{"formula": "MgCoPt2", "sg": "P4/mmm", "case": "neutral magnesium vacancy (V_Mg), Mg-rich chemical potentials", "xc": "r2SCAN meta-GGA", "E_f [eV]": 2.85}
{"formula": "Ba15V32Sb2O83(SeO3)15", "sg": "P1", "xc": "r2SCAN meta-GGA", "E_f [eV per atom]": -2.30}
{"formula": "GdB2C2", "sg": "P4/mbm", "case": "rich: C", "xc": "r2SCAN meta-GGA", "surface energy of the most stable face and termination under the most C-rich conditions [J m⁻²]": 1.49, "WF of the energetically favored termination of the easiest-to-form face at the C-rich end of the chemical potential range [eV]": 1.60}
{"formula": "CdP2O6N2H6", "sg": "P-3", "xc": "r²SCAN+D4", "volume [Å³/atom]": 9.4}
{"formula": "MgZr2MoN4", "sg": "I-4m2", "xc": "DFT (PBEsol)", "E_f [eV per atom]": -1.34}
{"formula": "Rb3BiO3", "sg": "P2_13", "xc": "r2SCAN meta-GGA", "volume [Å³/atom]": 24.2}
{"formula": "TaO2F", "sg": "Imma", "xc": "r²SCAN+rVV10", "E_f [eV per atom]": -3.27}
{"formula": "CsKBa5Nb8O26", "sg": "P4/mmm", "xc": "r2SCAN meta-GGA", "magnetization M [μ_B/atom]": 0.00}
{"formula": "BeSiP2", "sg": "Pna21", "xc": "r²SCAN+rVV10", "bulk modulus K [GPa]": 101}
{"formula": "Ac4PoTe5", "sg": "Pmc2_1", "xc": "r²SCAN+rVV10", "volume [Å³/atom]": 37.9}
{"formula": "rock-salt LiBr", "sg": "Fm-3m", "xc": "r²SCAN+rVV10", "volume [Å³/atom]": 20.1, "measured": "volume = 20.81 Å³/atom (diffraction)"}
{"formula": "Ac3SiN4F", "sg": "I4/mcm", "xc": "DD-r²SCANH with spin-orbit coupling", "E_g^dir − E_g (DD-r2SCANH) [eV]": 0.04}
{"formula": "Mn2Co11Pt7", "sg": "P-1", "case": "(1-11) surface", "xc": "r2SCAN meta-GGA", "γ_surf [J m⁻²]": 1.98}
{"formula": "Na6LiAl3Ge2O12", "sg": "Pc", "xc": "r2SCAN meta-GGA", "formation energy ΔE_cp relative to the most competing phases [meV/atom]": 31, "crystal binding energy relative to isolated atoms [eV per atom]": 4.90}
{"formula": "CaCd11Zn11BeO24", "sg": "P1", "xc": "B3LYP", "volume [Å³/atom]": 14.3}
{"formula": "NaHoGe2Te4(010) surface", "sg": "Pbam", "case": "against: TiO2", "xc": "r²SCAN+rVV10", "remark": "4f levels left out", "semilocal ionization energy [eV]": 4.74, "E_vac − E_CBM (semilocal DFT) [eV]": 3.76}
{"formula": "Sn(PO4)(OH)·H2O", "sg": "P2_1/c", "xc": "r2SCAN meta-GGA", "magnetization M [μ_B/atom]": 0.00}
{"formula": "Y4Ga2SiSb", "sg": "Cmcm", "xc": "r2SCAN meta-GGA", "ρ [g/cm3]": 5.37, "formation energy ΔE_cp relative to the most competing phases [meV/atom]": 46, "crystal binding energy relative to isolated atoms [eV per atom]": 4.60, "N(E_F) [per eV per atom]": 0.56}
{"formula": "Li4Mg24Zn8Hf3O40", "sg": "P1", "xc": "r2SCAN meta-GGA", "bulk modulus K [GPa]": 157}
{"formula": "RbHoCdSe3", "sg": "Cmcm", "xc": "r²SCAN+rVV10", "E_f [eV per atom]": -1.58}
{"formula": "C2H6ON2", "sg": "P21/c", "xc": "r²SCAN+rVV10", "depth of the hole polaron level [eV]": 1.30, "self-trapped hole (STH) binding energy [eV]": 0.52}
{"formula": "Sc6V24C25", "sg": "P1", "xc": "r2SCAN meta-GGA", "volume [Å³/atom]": 10.4}
{"formula": "BiSe2", "sg": "C2/m", "xc": "HSE06 hybrid DFT", "calculated band gap [eV]": 1.16}
{"formula": "Rb3IrO5", "sg": "Cmcm", "xc": "r2SCAN meta-GGA", "magnetization M [μ_B/atom]": 0.00}
{"formula": "Lu16NiTi15O56", "sg": "R-3m", "xc": "r2SCAN meta-GGA", "ρ [g/cm3]": 7.47, "formation energy ΔE_cp relative to the most competing phases [meV/atom]": 19, "crystal binding energy relative to isolated atoms [eV per atom]": 6.96}
{"formula": "Sc4Pd3Si", "sg": "Im-3m", "xc": "r2SCAN meta-GGA", "calculated band gap [eV]": 0.00}
{"formula": "Ho2CrO6", "sg": "C2/c", "xc": "r2SCAN meta-GGA", "remark": "4f levels left out", "calculated band gap [eV]": 2.01}
{"formula": "AlHf6Ge13O38(AsO4)", "sg": "P1", "xc": "r2SCAN meta-GGA", "calculated band gap [eV]": 4.07}
{"formula": "ThGe", "sg": "P6_3/mmc", "xc": "r2SCAN meta-GGA", "average vacancy-set energy [eV]": 2.86}
{"formula": "Mg4CuZn4AlSi10P20", "sg": "I-4", "xc": "r2SCAN meta-GGA", "G-modulus [GPa]": 49, "E [GPa]": 125}
{"formula": "NiCuBe2", "sg": "Fm-3m", "case": "(331) surface, no spin", "xc": "r2SCAN meta-GGA", "work function Φ [eV]": 4.79}
{"formula": "LaSn", "sg": "I4_1/amd", "xc": "r2SCAN meta-GGA", "calculated band gap [eV]": 0.00}